Calculated properties

anatase-type SnO2 by HSE06 → enthalpy of formation -1.62 eV/atom [experimental value: SnO2 (rutile, P42/mnm): formation enthalpy -138.8 kcal/mol]
ordered PtHg0.2Zn0.8(111) slab (P4/m) by r²SCAN → WF 4.75 eV
IrZnGa2 (P42nm), temperature: 600, bands: hse06, carriers: holes, doping: 19 by AMSET without the carriers' screening of phonons (r2SCAN's bands fitted to HSE06's, with spin-orbit coupling) → AMSET hole drift mobility at T = 600 K 72 cm²/Vs, AMSET hole mobility along the second-best axis at 600 K 32 cm²/Vs, fraction of hole scattering due to polar phonons in the pure crystal at 600 K 97 %, inverse hole lifetime due to polar phonons in the impurity-free crystal at 600 K 59.8 per ps, μh (p = 10¹⁹ cm⁻³, 600 K, AMSET) 67 cm²/Vs, AMSET-predicted p-type electrical conductivity at a carrier density of 10¹⁹ cm⁻³ and T = 600 K 109 S/cm
K2NaTlZn6O8 (P21) by r²SCAN → cell volume per atom 14.6 Å³ per atom
ordered Ga0.25Al0.75N (P3m1) by HSE06 → calculated smallest valence-to-conduction band separation at the same k-point 4.74 eV, calculated band gap with SOC 4.73 eV [experimental value: Ga0.25Al0.75N (alloy, wurtzite, P63mc): band gap 5.25 eV (film, 300 K, deep-UV photoluminescence); Ga0.25Al0.75N (alloy, P63mc): band gap 5.2 eV (film, doped, 295 K, photoluminescence)]
anatase TiO2 (I41/amd) by r2SCANh, of the electrons alone, at long wavelengths → birefringence 0.072, index of refraction (n) 2.356 [experimental value: size of the birefringence 0.0732 (anatase, at 589 nm, 298 K), refractive index 2.56 (anatase, single crystal, at 589 nm, natural mineral)]
Mn2C (Pnnm) by r²SCAN → mass density 6.39 g/cm³, formation energy with respect to competing phases -14 meV/atom, cohesive energy Ec 4.77 eV/atom, N(EF) 0.45 per eV per atom
AlSiS (R-3m), temperature: 300 by r2SCAN+D4 → lattice thermal conductivity along the most conductive direction at 300 K (BTE, r2SCAN) 42.22 W/(m·K), directionally averaged lattice thermal conductivity κl at 300 K for a monoisotopic composition (Peierls–Boltzmann equation, r2SCAN) 29.87 W/(m·K), τ_4ph⁻¹/τ_tot⁻¹ for heat-carrying modes (r2SCAN-BTE, T = 300 K) 7.2 %, r2SCAN BTE mean free path Λ50 at 50% thermal conductivity accumulation at 300 K 81.3 nm, κL along a at 300 K (BTE, r2SCAN) 42.22 W/(m·K), b-axis κl at T = 300 K obtained by solving the BTE with the r²SCAN functional 42.22 W/(m·K)
TiTaNb2C2N2 (R-3m) by r²SCAN → bulk modulus K 314 GPa
ordered LiMg0.5Hg0.375Cd0.125P (P-4) by r²SCAN → bulk modulus K 58 GPa
MgBeSiC2 (P3m1) by r²SCAN → cell volume per atom 9.5 Å³ per atom
ilmenite-type MgGeO3 (R-3), temperature: 300, grain: 20, mass of: Ge, mass: 24.3 by Boltzmann equation in r2SCAN, with Ge's mass set to 24.3 → coherence fraction κC/(κP + κC) at 300 K from r2SCAN BTE calculations with one element's mass modified 2.51 %, four-phonon scattering fraction for heat-carrying modes at 300 K from the Boltzmann transport equation with r2SCAN and an altered atomic mass for one element 3.6 %, mean free path above which phonons carry half of the heat at 300 K (Boltzmann transport equation, r²SCAN, altered mass for one element) 42.1 nm, κph,a (300 K, r2SCAN BTE, modified mass for one atomic species) 23.09 W/(m·K), κl,b (300 K, BTE, r2SCAN, mass substitution on one element) 23.09 W/(m·K), κL along c at 300 K (r2SCAN BTE, mass of one atomic species changed) 18.44 W/(m·K)